Computed values

TaAs (I4_1md), uniaxially strained by +0.5% along [001] by GGA-PBEsol (remark: without LO-TO splitting) -> highest phonon wavenumber at q = 0 (without LO–TO splitting) 258 cm-1 [measured: unstrained TaAs (non-centrosymmetric body-centred tetragonal, I41md): highest zone-centre phonon = 260.9 cm⁻¹ (single crystal, 300 K, polarized Raman scattering)]